First-principles data

Task: estimate the r²SCAN result for LiLuO2 (#141).
Answer: formation energy -3.17 eV/atom

Q: What does r²SCAN give for AcCu2Al5 (Immm)?
A: The formation energy is -0.38 eV/atom.

Q: What does GGA-PBEsol give for Ti3Al (P63/mmc)?
A: The formation energy is -0.28 eV/atom.
When it is measured, the formation enthalpy is -100 kJ/mol.

Task: estimate the r²SCAN result for TiAl3C3 (P63/mmc).
Answer: formation energy -0.38 eV/atom

Task: estimate the r²SCAN result for AgV3O8 (P21/m).
Answer: formation energy -2.23 eV/atom

Q: What does r2SCAN+rVV10 give for LaIn2Bi (#123)?
A: The formation energy is -0.63 eV/atom.

Q: What does r²SCAN give for BaCu3Ge2 (C2/m)?
A: The formation energy is -0.26 eV/atom.

Q: What does GGA-PBEsol give for Zr3SnO8 (#3)?
A: The formation energy is -3.02 eV/atom.

Task: estimate the r²SCAN result for WMo (#65).
Answer: formation energy 0.00 eV/atom

Task: estimate the HSE result for huntite-type lanthanum scandium borate.
Answer: formation energy -3.20 eV/atom

Q: What does r²SCAN give for MgZnGa2 (#123)?
A: The formation energy is -0.04 eV/atom.

Task: estimate the r²SCAN result for TiVAl2 (#123).
Answer: formation energy -0.37 eV/atom